Calculated properties

- Cu$_2$CdGeSe$_2$Te$_2$ (space group C2, no. 5), -0.8% isotropic strain within the (010) plane: DFT-HSE06 theoretical band gap 0.83 eV
- Cr$_2$NiPt$_5$ (space group I4/mmm, no. 139): DFT (LDA) theoretical band gap 0.00 eV
- L12 TiAl3 (space group Pm-3m), -3% uniaxial strain along [110], other dimensions held: mBEEF theoretical band gap 0.00 eV; vs experiment: unstrained TiAl3 (phase not stated): band gap 0 eV (metallic, no gap)
- C$_{14}$H$_{14}$I$_2$N$_2$OZn (space group P$\bar{1}$, no. 2): optB88-vdW theoretical band gap 1.88 eV
- LaYSi2O7 (space group C2/m), C2 order with 67% unlike pairs: MN12-SX theoretical band gap 6.00 eV
- NpFe$_2$Si$_2$ (space group I4/mmm, no. 139): PBEsol+SOC theoretical band gap 0.00 eV
- BN (space group P$\bar{6}$m2, no. 187), under uniaxial strain of +1% in the [1$\bar{1}$00] direction: DFT-HSE06 theoretical band gap 5.61 eV; vs experiment: unstrained BN (P-6m2): optical gap 6.04 eV (deep-UV cryogenic micro-photoluminescence of the exciton)
- Pd$_3$Mn$_7$ (space group C2/m, no. 12), lattice fixed to that of Pd$_3$Ni$_7$: DFT-HSE06 theoretical band gap 0.00 eV
- TaMo3O8 (space group R-3): DFT-HSE06 theoretical band gap 0.00 eV
- Ba$_4$SiI$_4$ (space group C2/m, no. 12): LMBJ theoretical band gap 0.88 eV
- ZrTiSe3Te (space group Cm), -3% biaxial strain in the (100) plane: DFT-HSE06 theoretical band gap 0.00 eV
- Sc$_2$Mg$_3$Ge (space group Pm, no. 6): HISS theoretical band gap 0.00 eV
- InGa$_3$P$_2$Sb$_2$ (space group I$\bar{4}$m2, no. 119): SCAN0 theoretical band gap 0.36 eV
- CsMnI$_3$ (space group Pm$\bar{3}$m, no. 221): DFT-r2SCAN theoretical band gap 2.08 eV
- Ta$_2$W$_3$Mo$_2$ (space group R$\bar{3}$m, no. 166), -2% isotropic strain within the (0001) plane: DFT-r2SCAN theoretical band gap 0.00 eV
- NiCo$_4$Ge$_2$ (space group R$\bar{3}$m, no. 166), (0001) plane strained biaxially by +1.5%, remaining dimensions unchanged: DFT-HSE06 theoretical band gap 0.00 eV
- CsUAuTe$_3$ (space group Cmcm, no. 63), +1.2% isotropic strain within the (010) plane: v2-sregTM theoretical band gap 0.00 eV
- 1T-NbSe$_2$: SCAN theoretical band gap 0.00 eV; vs experiment: NbSe2 (2H, P63/mmc): band gap 0 eV (a metal, no gap)
- ScMnAsO (space group P4/nmm, no. 129), up-up-down-down magnetic structure: HSE03 theoretical band gap 0.00 eV
- trigonal dicesium cerium hexachloride (space group P3̄m1): DFT-HSE06 theoretical band gap 3.39 eV
- Ag$_3$Zn$_2$F$_7$ (space group I4/mmm, no. 139), at 16 gigapascals: DFT-r2SCAN theoretical band gap 1.65 eV
- ordered Al$_2$Te$_{0.5}$Se$_{2.5}$ (space group C2, no. 5): HSE03 theoretical band gap 1.50 eV
- NbNi5 (space group C2/m): HSEsol theoretical band gap 0.00 eV
- Zr$_4$NO (space group I4$_1$md, no. 109): DFT-HSE06 theoretical band gap 0.00 eV
- Heusler Cu$_2$MnSn, noncoplanar tetrahedral spin state: DFT-HSE06 theoretical band gap 0.00 eV
- famatinite Cu3SbS4 (space group I-42m), -0.8% uniaxial strain along [110]: DFT (LDA) theoretical band gap 0.00 eV; vs experiment: unstrained Cu3SbS4 (famatinite, I-42m): band gap 0.74 eV (298 K)
- NbNi (space group Pmma, no. 51), under uniaxial strain of +2.4% in the [001] direction: DFT-PBEsol theoretical band gap 0.00 eV
- ordered K$_{0.4}$Na$_{0.6}$Br (space group C2/m, no. 12): DFT-r2SCAN theoretical band gap 4.70 eV
- Ba2YAgO4 (space group P4/mmm): mBJ theoretical band gap 3.16 eV
- ZrPt$_3$Ge$_2$Si$_2$ (space group Pm, no. 6): DFT-PBEsol theoretical band gap 0.00 eV
- GeS$_2$ (space group I$\bar{4}$2d, no. 122), (100) plane strained biaxially by +2%, remaining dimensions unchanged: DFT-PBEsol theoretical band gap 2.41 eV; vs experiment: unstrained GeS2 (amorphous): optical gap 3.07 eV (298 K, Tauc gap)
- Zr$_2$BiAs (space group R$\bar{3}$m, no. 166): DFT (LDA) theoretical band gap 0.00 eV